DFT results

Within PBEsol, MnCo3 in #166 (fixed RuCo3 cell) (remark: doubtful) is found to have a lowest optical phonon frequency at Γ (imaginary shown as negative) of 109.5 cm⁻¹.
Sb4Se3 in #166 was studied in MACE-MPA-0+D3(BJ) (machine-learned potential), where its lowest optical phonon frequency at Γ (imaginary shown as negative) equals 42.36 cm⁻¹.
Within PET-OMAD-S (machine-learned potential), GaAl3SbAs3 in #160 is found to have a lowest optical phonon frequency at Γ (imaginary shown as negative) of 43.48 cm⁻¹.
Within SevenNet-l3i5 (machine-learned potential), HfNb2C3 in P-3m1 is found to have a lowest optical phonon frequency at Γ (imaginary shown as negative) of 109.6 cm⁻¹.
RbAcSe2 in #194 was studied in r2SCAN+D4, where its lowest optical phonon frequency at Γ (imaginary shown as negative) equals 26.71 cm⁻¹, its mean high-frequency relative permittivity equals 4.436, its static refractive index n(0) averaged over directions equals 2.106 and its linear birefringence (e-ray index minus o-ray index) equals -0.208.
Within PBEsol, VTaP2 in #44 is found to have a lowest optical phonon frequency at Γ (imaginary shown as negative) of 180.7 cm⁻¹.
SrGeNb2O8 in #12 (-3% isotropic strain within the (001) plane) was studied in N12, where its lowest optical phonon frequency at Γ (imaginary shown as negative) equals 51.05 cm⁻¹.
BN in Fmm2 (+5.4% shear strain between [001] and [010]) was studied in vdW-DF3-opt2, where its lowest optical phonon frequency at Γ (imaginary shown as negative) equals 740.6 cm⁻¹.
Within PBEsol, Cd4SnSe5 in I4/mmm (+2% uniaxial strain along [110], other dimensions held) is found to have a lowest optical phonon frequency at Γ (imaginary shown as negative) of 28.72 cm⁻¹.
Within PBEsol, La2CuSbS5 in #46 is found to have a lowest optical phonon frequency at Γ (imaginary shown as negative) of 30.10 cm⁻¹.
Within r2SCAN+D3(BJ), 1T-SnSe2 in P-3m1 (+1.12% shear strain between [11-20] and [0001]) is found to have a lowest optical phonon frequency at Γ (imaginary shown as negative) of 122.2 cm⁻¹.
LaLuCu2O2Se2 in #99 (ε_biax = +2% in the (100) plane, all other strains zero) was studied in r2SCAN+D4, where its lowest optical phonon frequency at Γ (imaginary shown as negative) equals 37.81 cm⁻¹, its mean high-frequency relative permittivity equals 7.293 and its static refractive index n(0) averaged over directions equals 2.700.
Within PBEsol, PbSi3Ge4 in #156 is found to have a lowest optical phonon frequency at Γ (imaginary shown as negative) of 32.59 cm⁻¹.
Within HSE06, TaV2N3 in P4/mmm is found to have a lowest optical phonon frequency at Γ (imaginary shown as negative) of -240.8 cm⁻¹.
As measured, SnS2 (P-3m1) has a thermal conductivity of 3.45 W/(m K) (nanostructure, 16 nm, in the basal plane, 295 K, microfabricated thermoelectric measurement platform). 2H-tin disulfide was studied in r2SCAN+D3(BJ), where its lowest optical phonon frequency at Γ (imaginary shown as negative) equals 209.0 cm⁻¹, its directionally averaged lattice thermal conductivity κ_L at 300 K equals 11.76 W/mK, its lattice thermal conductivity perpendicular to the c axis at 300 K equals 16.53 W/mK and its mean phonon thermal conductivity κ_ph at 300 K, excluding phonon-isotope scattering equals 12.03 W/mK.
Within HSE06, ordered Cd0.75Hg0.25Se in #160 is found to have a lowest optical phonon frequency at Γ (imaginary shown as negative) of 24.04 cm⁻¹.